Simulation summary

Ta2NbAsO10 in Pm, no. 6 was studied in PET-OMat-S (machine-learned potential) (remark: without LO-TO splitting), where its maximum zone-center phonon frequency (no LO-TO splitting) equals 907 cm⁻¹.

TiSiC2 in P63mc was studied in r²SCAN, where its computed band gap Eg equals 1.21 eV.

Within LDA, TiAl in P-6m2 (+2% biaxial strain in the (0001) plane) is found to have an electronic density of states near the Fermi level (within about 0.2 eV) of 1.300 states/eV per atom, an average Fermi velocity of 2.888 10⁵ m/s, a ΔE vs. the undeformed cell of 8.595 meV/atom and a half-trace of the in-plane stress tensor (compression negative) of 3.774 GPa.

Within PBEsol, purple plague (gold dialuminide) (-0.75% uniaxial strain along [001]) is found to have a cell volume per atom of 18.0 Å³ per atom. Measurements on unstrained AuAl2 (Fm-3m) find a volume of 18.00 Å³/atom (diffraction).

Ga4PAs3 in Amm2, no. 38 (on the lattice of Al4PAs3) was studied in SevenNet-0 (machine-learned potential), where its shear modulus (VRH average) equals 28.40 GPa, its isotropic Young's modulus in the Voigt–Reuss–Hill (VRH) scheme equals 74.45 GPa, its ν_VRH equals 0.311, its polycrystalline longitudinal elastic wave velocity vl equals 4.609 km s⁻¹, its S-wave velocity of the polycrystalline material equals 2.415 km s⁻¹ and its ΘD (elastic) equals 283.6 K.

Within PBEsol, KBiHf2O6 in Pmm2 (at 7.5 GPa) is found to have a cell volume per atom of 13.4 Å³ per atom.

Within PET-OMat-S (machine-learned potential), MgPb2TeO6 in P4/mmm, no. 123 (P4/mmm order with 33% unlike pairs) is found to have an E − E(Fm-3m ordering) of 129.5 meV/atom.

C49 zirconium disilicide was studied in PBEsol, where its cell volume per atom equals 16.3 Å³ per atom. When it is measured, the volume is 16.79 Å³/atom (diffraction).

Within PBEsol, lisitsynite (KBSi2O6) (at 1.5 GPa) is found to have a computed band gap Eg of 5.52 eV.

HfTa3Si4 in Pmm2 was studied in LDA, where its formation enthalpy equals -0.36 eV per atom.

Within PBE0@PBE, HfSnTe4 in I-4, no. 82 (+2.4% biaxial strain in the (001) plane, other dimensions held) is found to have a computed minimum direct energy gap of 1.895 eV.

Within PBE, Sr3ReH7 in P63/mmc, no. 194 is found to have a formation enthalpy of -0.42 eV per atom.

Lu2Si2O7 (lutetium disilicate) in Fd-3m, no. 227 (+1% uniaxial strain along [110], other dimensions held) was studied in HSE06@PBE, where its computed minimum direct energy gap equals 7.323 eV. Experimentally, unstrained Lu2Si2O7 (C2/m) has an optical gap of 7.15 eV (10 K, exciton peak in synchrotron VUV luminescence excitation).

Within PET-OMat-S (machine-learned potential), TaAlAs in C2 is found to have a cell volume per atom of 16.4 Å³ per atom.

Within r²SCAN, YLuSi2O7 in C2, no. 5 is found to have a cell volume per atom of 12.8 Å³ per atom.

Within PBE, ScGa2N3 in Cm, no. 8 is found to have a cell volume per atom of 12.8 Å³ per atom.